First-principles data

Within DFT (PBEsol), rhombohedral Cu3SbTeS3 (R3m, no. 160) is found to have a formation energy of -0.17 eV per atom. PdAu2Cu9 (P-3m1) was studied in r2SCAN+SOC, where its volume equals 12.8 Å³ per atom. Within PBEsol+SOC, Sc2TeSe (P-6m2) (remark: doubtful: it includes the strain energy of another functional's geometry) is found to have a formation energy of -1.41 eV per atom. Within DFT (PBEsol), zinc-blende MgSe (F-43m) (-1.2% biaxial strain in the (111) plane) is found to have a volume of 25.8 Å³ per atom. Within rVV10, monoclinic PdSiS3 (C2/m, no. 12) is found to have a mean electron effective mass of 0.49 electron masses. Within DFT (LDA), wurtzite CdTe (P63mc) (+1% uniaxial strain along [0001]) is found to have a volume of 33.1 Å³ per atom. When unstrained CdTe (F-43m) is measured, the volume is 34.01 Å³/atom (diffraction). orthorhombic Ga2MgPdLa (F222, no. 22) was studied in DFT (r2SCAN), where its density equals 6.527 g/cm³, its mean distance to the nearest neighbour equals 2.720 Å, its lattice constant a equals 6.118 Å, its lattice constant b equals 6.119 Å, its lattice constant c equals 11.12 Å and its mean distance from the Mg site to its 4 nearest neighbours equals 2.650 Å. Within DFT (PBEsol), rhombohedral SnCu2Ca (R-3m, no. 166) (keeping the CaPd2Sn lattice) is found to have a density of states within about 0.2 eV of the Fermi level of 0.257 states/eV per atom, a Drude plasma energy (mean over directions) of 4.355 eV, a Drude plasma energy (in the basal plane) of 5.009 eV, a Drude plasma energy (along c) of 2.592 eV, a resistivity times mean free path, ρλ (mean over directions) of 22.15 10⁻¹⁶ Ω m² and a resistivity times mean free path, ρλ (in the basal plane) of 17.10 10⁻¹⁶ Ω m². orthorhombic ZnSiN2 (Pna21, no. 33) ((001) in-plane biaxial strain of -0.5%) was studied in r2SCAN+D3(BJ), where its lowest optical phonon at the zone centre (negative if imaginary) equals 146.9 cm⁻¹, its mean electronic relative permittivity equals 4.769 and its long-wavelength refractive index (mean over directions) equals 2.184. Experimentally, ZnSiN2 (Pna21) has a refractive index of 2.179 (film, at 676.4 nm, in the basal plane, TE min guided mode, assumed to be n_x). L12 Pd3Pt (Pm-3m, no. 221) was studied in MS-B86bl, where its volume equals 14.7 Å³ per atom. Within DFT (PBEsol), monoclinic Hg5ZnSe2Te4 (Cm, no. 8) (at p = 2 GPa) (remark: without LO-TO splitting) is found to have a highest zone-center phonon frequency of 185 cm⁻¹. Within RS-DDH+SOC, tetragonal WTiNaKN4 (I-4, no. 82) is found to have a computed band gap of 3.52 eV. monoclinic InSbS4 (C2/m, no. 12) was studied in DFT (PBEsol), where its bulk modulus equals 26 GPa. Within DFT (r2SCAN), monoclinic ZnSiPSb (Cc, no. 9) ((001) plane strained biaxially by +1.5%, remaining dimensions unchanged) is found to have a mean distance to the nearest neighbour of 2.394 Å, a shortest distance from Si to its first shell of neighbours of 2.298 Å and a longest distance from Si to its first shell of neighbours of 2.598 Å. tetragonal Sr5SSe4 (I4/mmm, no. 139) was studied in AK13, where its hole mass (harmonic mean over directions) equals 0.717 m_e. Within DFT (PBEsol), tetragonal AuVTi2 (P42/mmc, no. 131) is found to have a computed band gap of 0.00 eV. trigonal Ti6O (P-31m, no. 162) was studied in CHGNet 0.3.0 (machine-learned potential), where its lowest optical phonon at the zone centre (negative if imaginary) equals -102.3 cm⁻¹. Within DFT (r2SCAN), hexagonal AuAgCs6O2 (P-6m2, no. 187) is found to have a volume of 39.1 Å³ per atom. Within vdW-DF-cx, tetragonal Mo2LaSi2C (P4/mmm, no. 123) is found to have a formation energy of -0.54 eV per atom. Within DFT (r2SCAN), tetragonal SnZn2Sc3 (P4/mmm, no. 123) is found to have a density of states within about 0.2 eV of the Fermi level of 0.605 states/eV per atom, a Drude plasma energy (mean over directions) of 2.929 eV, a Drude plasma energy (in the basal plane) of 3.305 eV, a Drude plasma energy (along c) of 1.972 eV, a resistivity times mean free path, ρλ (mean over directions) of 22.80 10⁻¹⁶ Ω m² and a resistivity times mean free path, ρλ (in the basal plane) of 19.01 10⁻¹⁶ Ω m². orthorhombic Zn4CuLiLa2 (Amm2, no. 38) was studied in DFT (r2SCAN), where its density of states within about 0.2 eV of the Fermi level equals 0.473 states/eV per atom. tetragonal HgRb2F5 (P4/mmm, no. 123) was studied in HSE12, where its volume equals 21.6 Å³ per atom. Within DFT (r2SCAN), rhombohedral Sb (R-3m, no. 166) ((11-20) plane strained biaxially by +1%, remaining dimensions unchanged) (remark: without LO-TO splitting) is found to have a highest zone-center phonon frequency of 158 cm⁻¹. Measurements on unstrained Sb (R-3m) find a highest zone-centre phonon of 150.8 cm⁻¹ (single crystal, 290 K, femtosecond pump-probe reflectivity). Within mBJ, Cd3ZnS3Se (Pm) is found to have a hole mass (harmonic mean over directions) of 0.621 m_e. rhombohedral W2Ba3O9 (R-3m, no. 166) was studied in SOGGA, where its volume equals 13.8 Å³ per atom. As measured, W2Ba3O9 (R-3c) has a volume of 14.80 Å³/atom (diffraction). Within DFT (PBEsol), trigonal FeBaAsO6 (P312, no. 149) (remark: not the ground state) is found to have an elastic constant C33 of 146.4 GPa, an elastic constant C44 of 39.47 GPa, a largest spin moment on one atom of 2.182 μB, a Poisson's ratio (Hill average) of 0.312, a longitudinal speed of sound in a polycrystal of 5.891 km/s and a transverse speed of sound in a polycrystal of 3.077 km/s. Within AM05, orthorhombic AgCo2Zr2 (Immm, no. 71) ((001) plane strained biaxially by +1.5%, remaining dimensions unchanged) is found to have a net magnetic moment of 0.12 μB per atom. Within DFT (PBEsol), Ca2Al3Ge (P-6m2) is found to have a volume of 23.4 Å³ per atom. cubic FeLaSr2O6 (Fm-3m, no. 225) was studied in evGW0@r2SCAN (remark: not the ground state), where its computed band gap equals 2.65 eV. trigonal Cu2BaSe2 (P-3m1, no. 164) (keeping the SrCu2Se2 lattice) was studied in hybrid DFT (HSE06), where its lowest optical phonon at the zone centre (negative if imaginary) equals 51.87 cm⁻¹. MnRu (Pmma) was studied in AM05, where its density of states within about 0.4 eV of the Fermi level equals 1.077 states/eV per atom. Within DFT (r2SCAN), orthorhombic AlGa2N3 (Imm2, no. 44) ((001) in-plane biaxial strain of +1%) is found to have an energy relative to the unstrained cell of 1.833 meV/atom and a mean in-plane stress, positive in tension of 2.742 GPa.